First-principles data

Formula	Space group	Case	Method	Result	experimental value
GaP3N6	P2_1/c	-	r2SCAN+rVV10	D_calc 3.86 g/cm^3; E_compound − E_competing phases 62 meV per atom; atomization energy per atom 4.70 eV per atom	-
(110)-oriented CsSi surface	I4_1/acd	-	r²SCAN	specific surface energy 0.26 J m-2	-
ordered Ag2Hf0.5Ti0.5O3	P1	spin polarization neglected	r²SCAN	D_calc 7.45 g/cm^3; atomization energy per atom 5.08 eV per atom	-
Be15Al4O21	P31m	(10-10) surface	r²SCAN	ionization energy 7.02 eV	-
GeV2S5	P-4m2	-	r2SCAN+rVV10	energy advantage of parallel spin alignment over the best alternative arrangement -18 meV per magnetic atom	-
VCuSi	Pnma	-	r²SCAN	largest atomic magnetic moment 0.81 μ_B; magnetization 0.00 T; unsigned degree of spin polarisation at E_F 0.00 %; energy advantage of parallel spin alignment over the best alternative arrangement -8 meV per magnetic atom	-
Li2FeO3	P21/c	-	r2SCAN+U	largest atomic magnetic moment 3.30 μ_B; magnetization 0.00 T; energy advantage of parallel spin alignment over the best alternative arrangement -38 meV per magnetic atom	-
AgInS2	R3m	-	HSE06	computed smallest direct gap 1.79 eV	AgInS2 (I-42d): band gap 1.87 eV (300 K)
Ca4HfAs4	C2/c	-	r²SCAN	mean atomic volume 23.8 A^3/atom	-
Y5B2	Cmmm	-	r²SCAN	D_calc 4.50 g/cm^3; E_compound − E_competing phases 95 meV per atom; atomization energy per atom 4.89 eV per atom; density of states at the Fermi level 0.96 per eV per atom	-
LaHfSbO6	P2_1/c	-	PET-MAD, harmonic, on a structure that the potential relaxed and DFT didn't	frequency of the softest zone-centre optic mode with a machine-learning interatomic potential (negative when imaginary) 65 cm-1; ω_max(Γ) (MLIP, no LO-TO splitting) 781 cm-1; MLIP-predicted frequency of the softest cell-doubling mode (negative for an unstable mode) 40 cm-1; wavenumber of the largest imaginary mode from a machine-learned force field (written as negative, 0 if absent) 0 cm-1; highest phonon frequency from a machine-learned interatomic potential 803 cm-1; mean phonon frequency ⟨ω⟩ (MLIP) 346 cm-1	-
K2Pt3TiI6Cl6	C2/m	(010) surface	r²SCAN	specific surface energy 0.06 J m-2	-
YZrNi2Si2	Pmn2_1	-	r²SCAN	modulus of rigidity 78 GPa; Young's modulus 198 GPa	-
Y2MnNi2	Cmce	-	r²SCAN	magnetization M 0.00 μ_B/atom	-
YCrS3	R3c	-	a test of r2SCAN's magnetic order (no splitting calculated)	mean AM spin splitting at the HSE06 level 0.000 eV	-
Nb2Mn3Te	C2	-	r²SCAN	magnetization M 0.00 μ_B/atom	-